First-principles data

According to HSE06, monoclinic Li3LuCl6 [C2] has a theoretical direct band gap of 6.91 eV.

According to HSEsol, tetragonal In16SnGe7Te32 [I-4] has a theoretical direct band gap of 0.90 eV, a mass density of 5.50 g/cm³ and an E_hull (compound itself excluded from the hull) of 100 meV per atom.

At the HSE06 level, CaMn4O8 [P21/c] shows a theoretical direct band gap of 2.59 eV.

At the HSE06 level, monoclinic AgSeO3 [C2/m] shows a theoretical direct band gap of 1.61 eV.

At the HSE06 level, hexagonal K2Se2 [P-62m] shows a theoretical direct band gap of 2.23 eV and a theoretical band gap in the presence of spin-orbit coupling of 1.53 eV.

At the HSE06 level, monoclinic Y3NTe3 [P21/c] shows a theoretical direct band gap of 1.85 eV, a theoretical band gap in the presence of spin-orbit coupling of 1.63 eV, a mass density of 5.56 g/cm³ and an E_hull (compound itself excluded from the hull) of 3 meV per atom.

At the HSE06 level, monoclinic LaCu2O4 [C2/c] shows a theoretical direct band gap of 2.13 eV, a mass density of 6.52 g/cm³ and an E_hull (compound itself excluded from the hull) of 9 meV per atom.

According to HSE06, corundum-type Mg4Nb2O9 has a theoretical direct band gap of 5.00 eV, a theoretical band gap in the presence of spin-orbit coupling of 4.99 eV, a mass density of 4.37 g/cm³ and an E_hull (compound itself excluded from the hull) of 69 meV per atom.

Experimentally, AgInO2 (R-3m) has a smallest direct gap of 3.0 eV (3-layer polytype, powder, diffuse reflectance) and a band gap of 1.9 eV (α, delafossite). At the HSE06 level, delafossite AgInO2 shows a theoretical direct band gap of 2.56 eV and a theoretical band gap in the presence of spin-orbit coupling of 1.63 eV.

According to HSE06, orthorhombic Rb6Si10O23 [Amm2] has a theoretical direct band gap of 6.37 eV.

According to r2SCAN, Ni2TiO4 [Fd-3m] has a theoretical direct band gap of 2.36 eV.

Experimentally, ZnIn2S4 (hexagonal, P63mc) has a band gap of 2.4 eV (powder, UV-vis diffuse reflectance). According to HSE06, hexagonal ZnIn2S4 [P-3m1] has a theoretical direct band gap of 1.04 eV.